At the r2SCAN meta-GGA level, a two-dimensional structure of Cl2 Cu1 (+0.5% in-plane biaxial strain) (remark: doubtful) shows a work function of 6.7 eV.
In the lab, Pd (Fm-3m) shows a volume of 14.75 Å³/atom (diffraction). At the DFT-LDA level, face-centered cubic Pd shows a mean atomic volume of 14 Å3/atom.
According to DFT (PBEsol), RbAlPBr (Cc) (+1.5% biaxial strain in the (100) plane) has a maximum distance from Rb to its first-shell neighbors of 3.872 Å and an out-of-plane strain normal to (100) of -1.418 %.
As measured, Al1 O3 Y1 (perovskite, Pnma) has a density of 5.37 g/cm³ (single crystal). According to DFT (PBEsol), Al1 O3 Y1 (Imma, #74) has a lattice constant a of 5.193 Å, a lattice constant b of 7.409 Å, a cell parameter along the c axis of 5.238 Å, a theoretical density of 5.402 g/cm^3, a nearest-neighbor distance averaged over all atoms of 1.955 Å and a shortest interatomic distance involving Al of 1.881 Å.
At the r2SCAN meta-GGA level, ordered W0.5Mo0.5O3 (P4cc, #103) shows a mean atomic volume of 14 Å3/atom.
At the DFT (PBEsol) level, AlB2-type HfB2 (uniaxial strain ε = +3% along [0001]) (remark: without LO-TO splitting) shows an ω_max(Γ) of 846 cm^-1.
At the r2SCAN meta-GGA level, ordered In0.5Ga0.5P0.625As0.375 (P1, #1) (remark: doubtful: it includes the strain energy of another functional's geometry) shows an E − E(Cm order, 50% unlike pairs) of -1.940 meV atom⁻¹.
At the MACE-MPA-0 (machine-learned potential) level, Hf2Ta3NbC6 (Pm) shows an isotropic shear modulus μ (Hill approximation) of 219.2 GPa, an isotropic Young's modulus in the Voigt–Reuss–Hill (VRH) scheme of 541.8 GPa, a Poisson's ratio (Voigt–Reuss–Hill average) of 0.236, a longitudinal acoustic velocity (polycrystalline average) of 7.063 km s⁻¹, a transverse acoustic velocity vT in polycrystalline form of 4.151 km s⁻¹ and a Debye temperature derived from elastic moduli of 605.4 K.
At the GW (G₀W₀@PBE) level, Al1 F4 K1 (Cmmm, #65) shows a calculated smallest direct gap of 11.00 eV.
According to MACE-MPA-0 (machine-learned potential), Ag2SnCl6 (P4/mnc) has a heat of formation of -0.8 eV per atom.
According to HSE03, a two-dimensional structure of Pt1 Sn1 Te4 has an electron affinity χ of 4.9 eV.
According to DFT (PBEsol), Cl1 Co1 N2 Zr1 (F222, #22) (biaxially strained by +3.6% in the (001) plane) has a net spin moment of 0.0 μB per atom.
According to r2SCAN meta-GGA, LaZn3Si2 (P6/mmm) (started as P63/m) has a heat of formation of -0.2 eV per atom.
At the DFT (PBEsol) level, Cd2 Pb2 S5 Sn1 (R3m, #160) (remark: doubtful) shows a conduction-band effective mass of 0.21 m_0.
At the r2SCAN meta-GGA level, Fe1 O4 Sb1 (Cmmm, #65) (uniaxial strain ε = +1.2% along [010]) shows a mean atomic volume of 11 Å3/atom.
According to PBE+D3(BJ), B5 Sb8 Sc3 (P3m1, #156) (lattice fixed to that of Al3B5Sb8) has a nearest-neighbor distance averaged over all atoms of 2.320 Å and a Sc-site bond distance averaged over the first neighbor shell of 2.829 Å.